| Formula | Symmetry | lab value | Theory | Remark | Formation energy per atom [eV/atom] |
|---|---|---|---|---|---|
| tribarium tungstate (Ba3WO6) | R-3, No. 148 | - | GGA-PBEsol | - | -2.73 |
| SiGeO4 | I-4m2 | - | r2SCAN meta-GGA | - | -2.24 |
| Zr2Pd | C2/m, No. 12 | - | PET-OMat-S (machine-learned potential) | - | -0.49 |
| GaAsSiS | P3m1, No. 156 | - | SevenNet-l3i5+D3(BJ) (machine-learned potential) | - | -0.36 |
| MgGeP2O8 | C2/m, No. 12 | - | WC | doubtful: it includes the strain energy of another functional's geometry | -2.20 |
| HfTiCSb | P-6m2, No. 187 | - | r2SCAN meta-GGA | - | -0.81 |
| Mg2Pb5Se2Te5 | R3m, No. 160 | - | SevenNet-0 (machine-learned potential) | - | -0.55 |
| PdPt5 | C2/m | - | BLYP | - | -0.02 |
| Ti4ZrCu | P4/mmm, No. 123 | - | r2SCAN+SOC | - | -0.02 |
| B2 PdCu | Pm-3m | formation enthalpy = -25.3 kJ/mol | HSE06 hybrid DFT | doubtful: it includes the strain energy of another functional's geometry | -0.22 |
| HfV2Al4 | I4/mmm | - | r2SCAN-L | - | -0.39 |
| LiTaOsGe | F-43m, No. 216 | - | MS0 | - | -0.39 |